Computed values

hybrid DFT (HSE06) gives ordered Sr₀.₅Ca₁.₅Zn (space group P4/mmm) a density of states within about 0.2 eV of the Fermi level of 0.637 states/eV per atom.
hybrid DFT (HSE06) predicts that Ba2AuCu (space group R3m) (-2.4% uniaxial strain along [1-100]) has a density of states within about 0.2 eV of the Fermi level of 0.516 states/eV per atom, a mean Fermi velocity of 3.773 10⁵ m/s, an energy relative to the unstrained cell of 2.587 meV/atom and a uniaxial stress, positive in tension of -0.823 GPa.
r2SCAN+D3(BJ) predicts that YHBr2 (space group P63/mmc) (-1.2% biaxial strain in the (0001) plane) has a lattice constant a of 3.771 Å, a lattice constant c of 14.11 Å, a density of 4.772 g/cm³, a mean distance to the nearest neighbour of 2.541 Å, a shortest distance from Br to its first shell of neighbours of 2.905 Å and a longest distance from Br to its first shell of neighbours of 2.905 Å.
DFT (r2SCAN) gives WBa₂O₅ (space group C2/c) (remark: doubtful) a hole mass (harmonic mean over directions) of 2.830 m_e.
hybrid DFT (HSE06) gives Zr2VN3 (space group C2/m) a magnetic moment of 0.37 μB/atom.
BLYP+D3(BJ) predicts that ordered Ga₀.₂₅Al₀.₇₅N (space group R-3m) has a computed smallest direct gap of 3.876 eV. As measured, Ga0.25Al0.75N (alloy, wurtzite, P63mc) has a band gap of 5.25 eV (film, 300 K, deep-UV photoluminescence).
DFT (r2SCAN) gives Ga3Al2AsSb4 (space group R3m) (-0.8% uniaxial strain along [0001]) (remark: without LO-TO splitting) a highest zone-center phonon of 335 cm-1.
PET-OMat-S (machine-learned potential) predicts that tetragonal yttrium oxyfluoride ([110], [001] shear strain component = +1.5%) has an energy relative to the unstrained cell of 0.268 meV/atom and a shear stress of 0.426 GPa.
rMS-RPBEl predicts that Al₂In (space group I4/mmm) has a computed band gap of 0.00 eV.
DFT (PBEsol) predicts that In₂CdTe₂Se₂ (space group C2) has a volume of 31.5 Å³/atom.
SevenNet-0 (machine-learned potential) predicts that ordered Zr₀.₇₅Ti₀.₂₅S₂ (space group R-3m) (remark: doubtful: the cell and its end members may not have kept one structure) has an energy of mixing from TiS2 and ZrS2 in the Fd-3m structure of 11.22 meV/atom.
DFT (PBEsol) gives ordered Mg₀.₂Cd₀.₈S₀.₄Se₀.₆ (space group R3m) a hole mass (harmonic mean over directions) of 0.258 m_e, a shear modulus (Hill average) of 16.14 GPa, a Young's modulus (Hill average) of 44.03 GPa, an elastic constant C11 of 80.75 GPa and an elastic constant C12 of 43.05 GPa.
HSE06+BSE gives ilmenite-type LiNbO3 (space group R-3) (-0.5% biaxial strain in the (0001) plane) a binding energy of the lowest direct exciton of 0.989 eV, an energy of the lowest bright exciton of 4.553 eV and a refractive index at 589 nm with excitons of 2.216. In the lab, unstrained LiNbO3 (R3c) shows a refractive index of 2.2 (average index).
DFT (LDA) gives magnesium iron hexahydride (Mg₂FeH₆) (space group Fm-3m) an electron effective mass of 0.83 m_e.
DFT (LDA) gives LuSbI6 (space group C2) a hole mass (harmonic mean over directions) of 0.920 m_e.
DFT (PBEsol) gives TiAg₂BeO₄ (space group I-42m) a computed smallest direct gap of 1.313 eV.
DFT (PBEsol) gives ordered Ge₀.₂Si₀.₈C (space group Cm) a density of states within about 0.2 eV of the Fermi level of 0.123 states/eV per atom.
hybrid DFT (HSE06) gives ordered In₀.₅Ga₀.₅Sb (space group P-4m2) ([110], [001] shear strain component = +5.4%) a computed band gap of 0.19 eV. In the lab, unstrained In0.5Ga0.5Sb (alloy, F-43m) shows a band gap of 0.34 eV.
r2SCAN+D3(BJ) predicts that Ag2InGaO4 (space group P-6m2) (remark: doubtful) has a hole mass (harmonic mean over directions) of 1.257 m_e.
WC gives cesium hydride (CsH) (space group R3m) a computed band gap of 2.37 eV. Measurements on CsH (Fm-3m) find a band gap of 4.4 eV (at zero pressure).
DFT (r2SCAN) predicts that GaLiF₄ (space group Cmmm) has a mean lattice thermal conductivity at 300 K of 7.752 W/(m K) and a mean lattice thermal conductivity at 300 K with a single isotope of each element of 7.784 W/(m K).
r2SCAN+SOC gives TiNb₂C₃ (space group Immm) a density of states within about 0.2 eV of the Fermi level of 0.314 states/eV per atom.
hybrid DFT (HSE06) gives InIr₂Sc (space group Fm-3m) (cell parameters taken from ScNi₂In) a density of states within about 0.2 eV of the Fermi level of 0.078 states/eV per atom.
r2SCAN+rVV10+SOC predicts that VWS2Te2 (space group P-6m2) has a density of states within about 0.2 eV of the Fermi level of 0.453 states/eV per atom, a largest spin moment on one atom of 1.270 μB and a largest orbital moment on one atom, in size of 0.012 μB.
DFT (r2SCAN) predicts that BaCa2SiO5 (space group P-42m) has a static dielectric constant of 32.6.
DFT (r2SCAN) predicts that BaCu2P2 (space group I4/mmm) has a lattice constant a of 3.986 Å, a lattice constant c of 12.12 Å, a density of 5.630 g/cm³ and a mean distance to the nearest neighbour of 2.541 Å.
HISS gives Au₄Hf (space group I4/m) a computed band gap of 0.00 eV.
DFT (PBEsol) gives SnZn₂AuLa (space group I4mm) a lowest optical phonon at the zone centre (negative if imaginary) of 30.19 cm⁻¹.
hybrid DFT (HSE06) gives ordered Mg₀.₂₅Cd₀.₂₅Zn₀.₅Se₀.₅S₀.₅ (space group C2) (-2.25% equibiaxial strain in (001)) a computed smallest direct gap of 2.745 eV, an energy relative to the unstrained cell of 6.417 meV/atom and a mean in-plane stress, positive in tension of -1.950 GPa.
DFT (r2SCAN) gives SiC (space group Imm2) (+0.8% biaxial strain in the (100) plane) a volume of 11.0 Å³/atom. In the lab, unstrained SiC (R3m) shows a volume of 10.35 Å³/atom (diffraction).
r2SCAN+rVV10 gives Ni₂TaB₂ (space group I4/mmm) (cell parameters taken from HfNi₂B₂) a density of states within about 0.2 eV of the Fermi level of 0.608 states/eV per atom.
DFT (PBEsol) predicts that PdFe₇ (space group R-3m) has an elastic constant C13 of 108.4 GPa, an elastic constant C33 of 322.7 GPa, an elastic constant C44 of 75.16 GPa, a largest spin moment on one atom of 2.746 μB, a Poisson's ratio (Hill average) of 0.298 and a longitudinal speed of sound in a polycrystal of 5.679 km/s.